{"compound": "Be2 Cd2 S3 Se1", "space_group": "R3m", "method": "DFT (PBEsol)", "Debye temperature from elastic constants [K]": 302.2}
{"compound": "CoGaGe", "space_group": "F-43m", "method": "DFT (PBEsol)", "Debye temperature from elastic constants [K]": 329.4}
{"compound": "La2 Mg1 Pt2", "space_group": "Immm", "method": "DFT (r2SCAN)", "Debye temperature from elastic constants [K]": 189.0}
{"compound": "B2 Cd1 O6 Si1", "space_group": "R3̄", "method": "DFT (PBEsol)", "Debye temperature from elastic constants [K]": 658.3}
{"compound": "Mo3B4", "space_group": "Immm", "method": "hybrid DFT (HSE06)", "Debye temperature from elastic constants [K]": 777.5}
{"compound": "B2 N1 P1", "space_group": "P4̄m2", "method": "DFT (PBEsol)", "Debye temperature from elastic constants [K]": 1304}
{"compound": "CrAl2Ga2", "space_group": "Fmmm", "method": "SevenNet-0 (machine-learned potential)", "Debye temperature from elastic constants [K]": 397.4}
{"compound": "Al3BN2P2", "space_group": "P-4m2", "method": "DFT (PBEsol)", "Debye temperature from elastic constants [K]": 786.5}
{"compound": "GaAl2N2As", "space_group": "Cm", "method": "PET-MAD-S 1.6 (machine-learned potential)", "Debye temperature from elastic constants [K]": 576.7}
{"compound": "In2GaAlSb4", "space_group": "P3m1", "method": "DFT (PBEsol)", "Debye temperature from elastic constants [K]": 221.6}
{"compound": "As5 B1 In4", "space_group": "R3m", "method": "DFT (PBEsol)", "Debye temperature from elastic constants [K]": 233.8}
{"compound": "lutetium dititanate", "space_group": "C2/m", "method": "DFT (PBEsol)", "Debye temperature from elastic constants [K]": 371.0}
{"compound": "Ca1 Cd1 H1 N1", "space_group": "P6₃mc", "method": "DFT (PBEsol)", "Debye temperature from elastic constants [K]": 399.9}
{"compound": "Mo3 V6 W2 Zn1", "space_group": "Immm", "method": "DFT (PBEsol)", "Debye temperature from elastic constants [K]": 393.2}
{"compound": "In2Ga3As4Sb", "space_group": "Cm", "method": "GFN1-xTB (tight binding)", "Debye temperature from elastic constants [K]": 219.0}
{"compound": "As1 Ba1 Li1", "space_group": "P6₃/mmc", "method": "DFT (PBEsol)", "Debye temperature from elastic constants [K]": 277.5}
{"compound": "ordered Cs₁.₅Rb₀.₅Te", "space_group": "P4̄m2", "method": "DFT-LDA", "Debye temperature from elastic constants [K]": 93.89}
{"compound": "Ti2AuC", "space_group": "R-3m", "method": "DFT (PBEsol)", "Debye temperature from elastic constants [K]": 371.6}
{"compound": "Cd1 Ge1 Rb2 Se4", "space_group": "I4̄2m", "method": "DFT (PBEsol)", "Debye temperature from elastic constants [K]": 162.9}
{"compound": "Br5 P1 Rb2", "space_group": "I4mm", "method": "HISS", "Debye temperature from elastic constants [K]": 130.8}
{"compound": "Au1 Ba1 H3", "space_group": "R3m", "method": "DFT (PBEsol)", "Debye temperature from elastic constants [K]": 188.5}
{"compound": "RuPtAl2", "space_group": "P4/mmm", "method": "hybrid DFT (HSE06)", "Debye temperature from elastic constants [K]": 482.4}
{"compound": "SrAuSb", "space_group": "P-6m2", "method": "AM05", "Debye temperature from elastic constants [K]": 203.4}
{"compound": "NaMg4Sb3", "space_group": "R-3m", "method": "DFT (PBEsol)", "Debye temperature from elastic constants [K]": 252.7}
{"compound": "Ag2 Ba1 O4 Sn1", "space_group": "I222", "method": "hybrid DFT (HSE06)", "Debye temperature from elastic constants [K]": 219.0}
{"compound": "Nb2CuSi2", "space_group": "Immm", "method": "hybrid DFT (HSE06)", "Debye temperature from elastic constants [K]": 545.4}
{"compound": "As1 B4 P2 Sb1", "space_group": "R3m", "method": "DFT (PBEsol)", "Debye temperature from elastic constants [K]": 711.9}
{"compound": "Ge1 O4 Ti1", "space_group": "Cmmm", "method": "DFT (PBEsol)", "Debye temperature from elastic constants [K]": 750.1}
{"compound": "Ga2 Ru1", "space_group": "P4/mmm", "method": "PET-OMat-S (machine-learned potential)", "Debye temperature from elastic constants [K]": 368.1, "expt.": "Ga2 Ru1 (orthorhombic TiSi2 type, Fddd): Debye temperature 450 K (ceramic, from elastic constants, ultrasonic pulse echo)"}
{"compound": "Ga1 Ni1 Sr1 Zn1", "space_group": "R3m", "method": "hybrid DFT (HSE06)", "Debye temperature from elastic constants [K]": 243.1}
{"compound": "Na1 S1 Tl1", "space_group": "P3m1", "method": "DFT (PBEsol)", "Debye temperature from elastic constants [K]": 137.0}
{"compound": "Ba2 O1 Te1", "space_group": "P4/mmm", "method": "DFT (PBEsol)", "Debye temperature from elastic constants [K]": 217.1, "expt.": "Ba2 O1 Te1 (P4/nmm): Debye temperature 158 K (calorimetric, T^3 term of heat capacity)"}